{"formula": "Bi4SrBaO12", "sg": "C2/m, No. 12", "xc": "GGA-PBEsol", "conduction-band effective mass [m_e]": 0.41}
{"formula": "ZrW2HfC4", "sg": "C2/m", "xc": "r²SCAN", "avg. NN distance at the Hf site (6 neighbors) [Å]": 2.283}
{"formula": "TaY3O7", "sg": "Cmcm, No. 63", "xc": "HSEsol", "calculated bandgap [eV]": 5.0}
{"formula": "Ti2N2O", "sg": "C2/m", "xc": "r²SCAN", "calculated bandgap [eV]": 1.4}
{"formula": "KGa6", "sg": "Pm-3m", "xc": "N12", "remark": "doubtful", "D(E) averaged from about 0.2 eV below to about 0.2 eV above EF [states/eV per atom]": 0.368}
{"formula": "NaNbWO6", "sg": "P-421m", "case": "-0.5% biaxial strain in the (001) plane", "xc": "GLLB-SC", "reciprocal of the direction-averaged inverse hole effective mass [m_e]": 4.911}
{"formula": "SnZnTi6", "sg": "P4/mmm, No. 123", "case": "uniaxial strain ∥ [001]: -3%", "xc": "r²SCAN", "mean atomic volume [Å³ per atom]": 17}
{"formula": "TiZrMg2O6", "sg": "R3, No. 146", "case": "+3% (11-20) biaxial strain", "xc": "r²SCAN", "mean atomic volume [Å³ per atom]": 11}
{"formula": "Cu5Al", "sg": "P2/m, No. 10", "xc": "GGA-PBEsol", "remark": "without LO-TO splitting", "ω_max(Γ) [cm-1]": 322}
{"formula": "CrZnF6", "sg": "R-3, No. 148", "xc": "GGA-PBEsol", "mean atomic volume [Å³ per atom]": 12}
{"formula": "2H-YCuO2", "sg": "P63/mmc", "case": "-2.4% biaxial strain in the (10-10) plane", "xc": "GGA-PBEsol", "remark": "doubtful", "reciprocal of the direction-averaged inverse hole effective mass [m_e]": 1.524}
{"formula": "Cu4CdSrO6", "sg": "Pmm2, No. 25", "xc": "LDA", "remark": "doubtful: it includes the strain energy of another functional's geometry", "formation energy per atom [eV atom⁻¹]": -1.3}
{"formula": "Al6CoGe2", "sg": "P-62m, No. 189", "case": "P-62m configuration, 42% heteroatomic pairs", "xc": "r²SCAN", "mean atomic volume [Å³ per atom]": 16}
{"formula": "Mo3Pd", "sg": "Pm-3n", "xc": "SevenNet-0 (machine-learned potential)", "lowest optical phonon frequency at Γ (imaginary shown as negative) [cm-1]": 85.16}
{"formula": "MoWZn2N4", "sg": "P-6m2, No. 187", "xc": "SevenNet-0 (machine-learned potential)", "Hill shear modulus [GPa]": 91.80, "VRH-averaged elastic modulus E [GPa]": 252.9, "single-crystal elastic constant C11 [GPa]": 473.5, "single-crystal elastic constant C12 [GPa]": 276.1, "single-crystal elastic constant C13 [GPa]": 256.8, "single-crystal elastic constant C33 [GPa]": 571.0}
{"formula": "HfIn3Sc3Se8", "sg": "R-3m, No. 166", "xc": "GGA-PBEsol", "bulk modulus [GPa]": 39}
{"formula": "AlGa2N3", "sg": "P3m1, No. 156", "case": "-2% (0001) biaxial strain", "measured": "AlGa2N3 (alloy, P63mc): band gap = 4.09 eV (film, photoluminescence peak)", "xc": "PBE0", "calculated bandgap [eV]": 4.6}
{"formula": "Li4FeN2 (lithium nitridoferrate(II))", "sg": "Immm, No. 71", "xc": "HSE", "remark": "doubtful: the run may have ended in a false, metastable or unconverged electronic or spin state", "net magnetic moment μ [μ_B/atom]": 0.5}
{"formula": "DyCd3", "sg": "I4/mmm, No. 139", "case": "uniaxial strain ∥ [110]: -1.2%", "xc": "GGA-PBEsol", "net magnetic moment μ [μ_B/atom]": 0.0}
{"formula": "Cd2OTe", "sg": "I-42d, No. 122", "case": "+1.5% (100) biaxial strain", "xc": "r²SCAN", "remark": "doubtful: the gap is so narrow that the bands may be crossed or inverted", "calculated direct gap Eg,dir [eV]": 0.169}
{"formula": "RhRu2Fe", "sg": "I-4m2, No. 119", "xc": "LDA", "remark": "not the ground state; doubtful", "mean atomic volume [Å³ per atom]": 12}
{"formula": "Rh5Ti", "sg": "Cmmm, No. 65", "xc": "LAK", "D(E) averaged from about 0.2 eV below to about 0.2 eV above EF [states/eV per atom]": 0.969}
{"formula": "Ga2Fe3Si4", "sg": "Cmcm, No. 63", "case": "lattice parameters set to Fe3Al2Si4 values", "xc": "HISS", "calculated bandgap [eV]": 0.0}
{"formula": "PbPt7", "sg": "Fm-3m, No. 225", "case": "+1% (110) biaxial strain", "xc": "r²SCAN", "remark": "doubtful: the average over energy may be far from the value at the Fermi level itself, and can even change the other way", "D(E) averaged from about 0.2 eV below to about 0.2 eV above EF [states/eV per atom]": 1.113}